HSE06@PBE run on β-quartz silicon dioxide finished: theoretical bandgap energy = 7.4 eV; vs expt.: SiO2 (phase not stated): band gap = 9.0 eV (indirect)
AM05 run on ordered BaHf₀.₅Zr₀.₅O₃ [P4/mmm] finished: theoretical bandgap energy = 3.3 eV
HSEsol run on Sb4AlP5 [R3m] finished: theoretical bandgap energy = 0.6 eV
PET-MAD-S 1.6 (machine-learned potential) run on ordered PtSi₀.₂₅Ge₀.₇₅ [Pm] finished: volume per atom = 16 A^3/atom
DFT (LDA) run on B2 IrAl [Pm-3m] finished: average v_F = 4.726 10⁵ m/s, G_H = 102.3 GPa, E_VRH = 271.3 GPa, elastic constant C11 = 344.7 GPa, elastic constant C12 = 217.2 GPa, elastic constant C44 = 140.5 GPa
PBE+U run on YZn₃CoO₆ [R3m] finished: enthalpy of formation = -2.1 eV per atom
PBE+D3(BJ) run on α-hafnium nitride bromide, P = 8 GPa finished: longest Hf–neighbour distance in the first coordination sphere = 2.111 Å, ΔV/V = -13.03 %
DFT (LDA) run on Bi₂Sc₄SeTe₈ [Cm] finished: conduction-band effective mass = 0.55 m₀
MACE-MPA-0 (machine-learned potential) run on cubic zinc fluorozirconate, in the unit cell of NiZrF₆ finished: v_L (polycrystal) = 6.479 km s⁻¹, transverse sound velocity v_t of the polycrystalline aggregate = 3.197 km s⁻¹, elastic-constant Debye temperature T_D = 419.3 K
rev-vdW-DF2 run on Sc₂Ge₂Se₅ [P3̄m1] finished: conduction-band effective mass = 0.24 m₀
PET-OMat-S (machine-learned potential) run on MnPdTi₂O₆ [R3] finished: bulk modulus B = 160 GPa
DFT-PBEsol run on CeCuSn [P6₃mc] finished: volume per atom = 22 A^3/atom; vs expt.: CeCuSn (P63/mmc): volume = 23.84 Å³/atom (diffraction)
DFT (LDA) run on ZrSeTe [P-6m2], +1% uniaxial strain along [11-20] finished: theoretical bandgap energy = 0.0 eV
PBE+D3(BJ) run on ScSbSTe2 [R3m] finished: density = 5.550 g/cm^3, avg. NN distance r_NN = 2.791 Å, a-axis lattice constant = 4.030 Å, lattice parameter c = 28.97 Å, mean bond length between the Sc site and its 3 nearest neighbours = 2.558 Å
DFT-PBE run on In10GaPb [C2] finished: density = 7.198 g/cm^3, avg. NN distance r_NN = 3.293 Å, a-axis lattice constant = 11.60 Å, length of lattice vector b = 5.768 Å, lattice parameter c = 10.34 Å, β (conventional cell) = 108.1 deg
DFT-PBEsol run on zinc-blende nickel mononitride finished: volume per atom = 10 A^3/atom
MACE-MPA-0 (machine-learned potential) run on LaB5C [P4mm] finished: volume per atom = 10 A^3/atom
DFT-PBEsol run on Mg4NSbBr2 [I-4m2] finished: volume per atom = 21 A^3/atom
DFT-PBE run on W₂MoSi₆ [C222], under biaxial strain of +2.4% in the (100) plane finished: volume per atom = 14 A^3/atom
DFT-r2SCAN run on LiSrTiH₆ [F4̄3m] finished: largest single-site spin moment (m_max) = 0.763 μ_B
DFT-r2SCAN run on MgSiAs₂O₈ [Amm2], +2% strain along [010], no Poisson relaxation finished: conduction-band effective mass = 0.41 m₀
DFT-PBEsol run on Bi₅SbTe₉, two-dimensional crystal, both in-plane lattice constants changed by -0.5% finished: ionization potential = 5.2 eV
CHGNet 0.3.0 (machine-learned potential) run on TaTiV2O8 [Cm], -3% biaxial strain in the (001) plane finished: volume per atom = 12 A^3/atom
HSE06@PBE run on ordered Cd₀.₂₅Zn₀.₇₅Se₀.₅Te₀.₅ [Pm], under biaxial strain of +1.2% in the (001) plane finished: theoretical minimum vertical band gap = 1.409 eV